Computed values

- Li$_{3}$TaO$_{4}$ (trilithium tantalate) [#12], -3% biaxial strain in the (001) plane: HSE06 theoretical min. direct gap 3.771 eV; vs expt.: unstrained Li3TaO4 (alloy, Fm-3m): smallest direct gap = 4.95 eV (diffuse reflectance)
- Ca$_{2}$HgF$_{6}$ [#71], -1.2% biaxial strain in the (001) plane: r2SCAN maximum distance from F to its first-shell neighbors 2.803 Å, out-of-plane strain ε$_{⊥}$ for the (001) orientation 1.264 %
- CsPdBr$_{3}$ [#12]: r2SCAN (remark: doubtful) electron effective mass m* 2.95 m0
- CrNi2Ag [P4/mmm], at 10 GPa: HSE06 average volume per atom 12 A^3/atom